Task: estimate the r²SCAN result for hexagonal Ni2Be5 (space group P6/mmm, no. 191).
Answer: volume 8.4 Å³ per atom

Task: estimate the r²SCAN result for tetragonal Mg4FeRh5 (space group P4/mmm, no. 123).
Answer: volume 14.4 Å³ per atom

Q: What does r²SCAN give for tetragonal Sr2AgHg2(AsO4)3 (space group I41/acd, no. 142)?
A: The volume is 14.1 Å³ per atom.

Task: estimate the r²SCAN result for rhombohedral NaCa3Nb4N8 (space group R-3m, no. 166).
Answer: volume 12.0 Å³ per atom

Q: What does r2SCAN+U give for LiCo4FeO8 (space group F-43m)?
A: The volume is 9.2 Å³ per atom.

Task: estimate the r²SCAN result for BiHf4S3 (space group P-6m2).
Answer: volume 18.8 Å³ per atom

Q: What does GGA-PBEsol give for hexagonal ordered PdSb0.25As0.75 (space group P-6m2, no. 187)?
A: The volume is 17.9 Å³ per atom.

Task: estimate the r²SCAN result for rhombohedral Ba4Bi3SnO12 (space group R-3, no. 148).
Answer: volume 16.0 Å³ per atom

Q: What does r2SCAN+U give for hexagonal YFeO3 (space group P63cm, no. 185)?
A: The volume is 12.5 Å³ per atom.
When YFeO3 (Pnma) is measured, the volume is 11.19 Å³/atom (diffraction).

Q: What does r²SCAN give for tetragonal SrTiN2 (space group P4/nmm, no. 129)?
A: The volume is 14.5 Å³ per atom.

Task: estimate the r²SCAN result for monoclinic Gd2FeOsB4 (space group P21/m, no. 11).
Answer: volume 12.4 Å³ per atom

Task: estimate the r²SCAN result for orthorhombic Si20BC18N (space group Pmm2, no. 25).
Answer: volume 10.4 Å³ per atom

Task: estimate the r²SCAN result for orthorhombic Cu2ZnSnSe2S2 (space group Fmm2, no. 42).
Answer: volume 21.4 Å³ per atom

Task: estimate the r2SCAN+U result for monoclinic Cu3AsO4 (space group Pc, no. 7) (no spin).
Answer: volume 11.8 Å³ per atom

Task: estimate the HSE result for InGa6N7 (space group I-4m2).
Answer: volume 11.9 Å³ per atom

Task: estimate the r2SCAN+rVV10 result for LuBiCl6 (space group R-3).
Answer: volume 27.1 Å³ per atom